DFT results

At the LDA level, wurtzite ZnO doped with 25% Be on the cation sites ((0001) thin film under -3% biaxial strain, one quasirandom Zn36Be12O48 supercell) (remark: not checked against measurements) shows a lattice constant a of 2.963 Å and a lattice constant c of 5.069 Å.
According to r2SCAN+rVV10, Al/Ta co-substituted rutile TiO2 (1 Al and 1 Ta per 8 f.u., each replacing one Ti) (pseudomorphic (110) film on RuO2, lowest-energy arrangement identified, monoclinic Cm, parent rutile axes, a ≤ b) (remark: not checked against measurements; for one orientation of the dopants) has a lattice constant a of 4.499 Å, a lattice constant b of 4.499 Å, a lattice constant c of 3.106 Å, a volume per formula unit of 31.43 Å³ and a largest deviation of a cell angle from 90° of 0.5 degrees.
According to PBEsol, wurtzite GaN doped with 50% Sc on the cation sites ((0001) thin film under +2% biaxial strain, one quasirandom Ga24Sc24N48 supercell) (remark: not checked against measurements) has a lattice constant a of 3.448 Å and a lattice constant c of 4.891 Å.
According to HSE06, layer-ordered wurtzite ZnO with Mg on 25% of cation sites, all in every second (0001) cation layer (σ = 0, Zn36Mg12O48 supercell) (remark: not checked against measurements) has a lattice constant a of 3.255 Å and a lattice constant c of 5.188 Å.
When PdCu (Pm-3m) is measured, a = 2.988 Å. At the PBEsol level, B2 PdCu (Pm-3m) shows a lattice constant a of 2.962 Å.
According to PBEsol, wurtzite-structure GaN containing 12.5 at.% magnesium and 12.5 at.% zirconium relative to total cations (stress-free, Ga36Mg6Zr6N48 SQS supercell, one configuration) (remark: not checked against measurements) has a lattice constant a of 3.266 Å and a lattice constant c of 5.202 Å.
At the HSE06 level, polar orthorhombic (Pca21) ZrO2 with Sc on 6.25% of the cation sites and F on 3.12% of the anion sites (stress-free, one quasi-random Zr30Sc2O62F2 cell) (remark: not checked against measurements) shows a lattice constant a of 5.266 Å, a lattice constant b of 5.055 Å and a lattice constant c of 5.088 Å.
At the RPBE level, PtAg3 (Pm-3m) shows a lattice constant a of 4.138 Å.
At the r²SCAN level, zinc blende Al0.75Sc0.25N with Y on 8.33% of the cation sites (stress-free, one quasi-random Al32Sc12Y4N48 cell) (remark: not checked against measurements) shows a lattice constant a of 4.568 Å.
At the PBEsol level, a perovskite cell of 8 SrTiO3 units with 4 of its strontium atoms replaced by calcium (single quasirandom Pm structure, (001) thin film at a biaxial misfit strain of 0%, pseudocubic lattice parameters a ≤ b) (remark: not checked against measurements; for one orientation of the dopants) shows a lattice constant a of 3.863 Å, a lattice constant b of 3.863 Å, a lattice constant c of 3.843 Å and a volume per formula unit of 57.35 Å³.
According to r²SCAN, bcc Mg (remark: the lattice has imaginary phonons at 295 K in one or more functionals) has a lattice constant a of 3.557 Å.
Experiment gives TiAl (tetragonal P4/mmm) a = 2.831, c = 4.067 Å (phase in multiphase Ta-doped Ti-Al alloy, XRD Rietveld refinement). According to PBEsol, gamma-TiAl (P4/mmm) has a lattice constant a of 2.7951 Å and a lattice constant c of 4.0379 Å.
According to PBEsol, planar-constrained hexagonal h-GaN with 8.33% of the cations replaced by Er (stress-free, Ga44Er4N48 SQS supercell, one configuration) (remark: not checked against measurements) has a lattice constant a of 3.367 Å and a lattice constant c of 4.706 Å.
According to HSE06, polar orthorhombic (Pca21) Hf0.5Zr0.5O2 with Ba on 6.25% of the cation sites and compensating vacancies on 3.12% of the O sites (stress-free, Hf15Zr15Ba2O62 SQS supercell, one configuration) (remark: not checked against measurements) has a lattice constant a of 5.303 Å, a lattice constant b of 5.050 Å and a lattice constant c of 5.134 Å.
At the PBEsol level, polar orthorhombic (Pca21) Hf0.5Zr0.5O2 with Tb on 12.5% of the cation sites and compensating vacancies on 3.12% of the O sites (stress-free, one quasi-random Hf14Zr14Tb4O62 cell) (remark: not checked against measurements) shows a lattice constant a of 5.253 Å, a lattice constant b of 5.078 Å and a lattice constant c of 5.124 Å.
At the r2SCAN+rVV10 level, wurtzite-structure AlN containing 8.33 at.% beryllium and 8.33 at.% hafnium relative to total cations (stress-free, Al40Be4Hf4N48 SQS supercell, one configuration) (remark: not checked against measurements) shows a lattice constant a of 3.133 Å and a lattice constant c of 4.946 Å.
According to PBEsol, layered hexagonal (held flat) Al0.67Sc0.33N with Y on 12.5% of the cation sites (stress-free, one quasi-random Al26Sc16Y6N48 cell) (remark: not checked against measurements) has a lattice constant a of 3.514 Å and a lattice constant c of 4.406 Å.
At the r2SCAN+rVV10 level, a 180° ferroelectric domain wall lying in the (21-30) plane of wurtzite Al0.750Sc0.250N (an IDB* broken by a kink at every 2.5 cells, which steps forward by shifting these kinks along, for one random draw of 216 sites with no configurational averaging) shows a lattice constant a (of a single domain) of 3.214 Å and a lattice constant c (of a single domain) of 5.028 Å.
According to r²SCAN, a random wurtzite Al0.833B0.167N alloy has a lattice constant a of 3.020 Å, a lattice constant c of 4.857 Å, a mean Al-N bond length of 1.880 Å and a mean B-N bond length of 1.665 Å.
At the PBEsol level, a perovskite cell of 8 SrTiO3 units with 4 of its strontium atoms replaced by barium (one quasi-random cell, (001) film clamped to the lattice of SrRuO3, space group P42mc, pseudocubic axes a ≤ b) (remark: not checked against measurements; for one orientation of the dopants) shows a lattice constant a of 3.900 Å, a lattice constant b of 3.900 Å, a lattice constant c of 4.003 Å, a volume per formula unit of 60.88 Å³ and a mean bond angle at the anions that join octahedra of 173.7 degrees.
In experiments on BaCd (Pm-3m), a = 4.207 Å (CsCl type). At the RPBE level, BaCd (Pm-3m) shows a lattice constant a of 4.354 Å.
At the r2SCAN+rVV10 level, (Y, Al) co-substituted perovskite SrTiO3 (6 Y on Sr sites and 6 Al on Ti sites per 8 formula units) (one quasi-random supercell, stress: none, space group: Pm, pseudocubic axes: a ≤ b ≤ c) (remark: not checked against measurements) shows a lattice constant a of 3.730 Å, a lattice constant b of 3.743 Å, a lattice constant c of 3.763 Å, a volume per formula unit of 52.53 Å³, a mean bond angle at the anions that join octahedra of 155.7 degrees and a largest deviation of a cell angle from 90° of 0.8 degrees.
At the r2SCAN+rVV10 level, the (010) 180° domain wall in orthorhombic Pca21 Hf0.750Ce0.250O2 (tetragonal distortion pattern preserved across the wall, polar layers aligned, single random configuration of 216 sites) shows a lattice constant a (of a single domain) of 5.307 Å, a lattice constant b (of a single domain) of 5.129 Å and a lattice constant c (of a single domain) of 5.171 Å.
According to PBEsol, polar orthorhombic (Pca21) ZrO2 with Ca on 3.12% of the cation sites and compensating vacancies on 1.56% of the O sites (stress-free, Zr31CaO63 SQS supercell, one configuration) (remark: not checked against measurements) has a lattice constant a of 5.259 Å, a lattice constant b of 5.055 Å and a lattice constant c of 5.091 Å.